Within r²SCAN, the (110) surface of InGa15Te8Se32 (I-4) is found to have a surface energy γ of 0.23 J/m2.
Within RPBE, the (0001) face of Zn2ScGe2 (P-3m1, No. 164) (slab: large) is found to have a H adsorption energy (RPBE) of -0.18 eV, a Cl adsorption energy (RPBE) of -0.60 eV and a difference in energy of adsorption (H minus Cl) at the GGA-RPBE level of 0.42 eV.
Within r²SCAN, C15 Laves phase Ir2Ce is found to have a volume per atom of 18.2 Å3/atom.
Bi2TeS5 (Pbam, No. 55) was studied in HSE06 with spin-orbit coupling, where its theoretical band-gap energy equals 0.11 eV.
Within r²SCAN, v_Cu (q = 0) in AlCu3S4 (P-43m, No. 215) is found to have a vacancy-induced change in total magnetic moment of 0.00 μ_B.
Within optB88-vdW, 1T-titanium ditelluride is found to have a volume per atom of 27.5 Å3/atom. Measurements on it find a volume of 26.76 Å³/atom (diffraction).
W2AgSbO8 (C2/m, No. 12) was studied in HSE, where its theoretical smallest direct gap equals 3.40 eV.
Within RPBE, the (116) face of ZnPt7Ge2 (I4/mmm, No. 139) (slab: large) is found to have a H adsorption energy (RPBE) of -0.48 eV, a RPBE adsorption energy of OOH of 3.71 eV and a relative adsorption energy Ead(H) − Ead(OOH) at the RPBE level of -4.18 eV.
Within r²SCAN, the (331) face of Ga8SbAs7 (F-43m, No. 216) (remark: may be polar) is found to have a surface energy γ of 0.86 J/m2.
The (20-21) face of Mg2CaSb2 (P-3m1, No. 164) was studied in r²SCAN, where its surface energy γ equals 0.62 J/m2.
Within HSE, Bi4Cu4Se9 (Pnma) is found to have a theoretical smallest direct gap of 1.02 eV.
The (010) face of Ga3Ir2La3 (Cmcm, No. 63) was studied in r²SCAN (remark: on (010), C next to La, H to Ir and La), where its Ea(CH4* dissociation, r2SCAN) equals 0.88 eV, its energy barrier for dissociating gaseous CH4 on the surface (r²SCAN) equals 0.733 eV, its EFS(CH4 dissociation, adjacent fragments, r²SCAN) equals 0.12 eV and its CH4 dissociation TS energy (r2SCAN) equals 0.73 eV.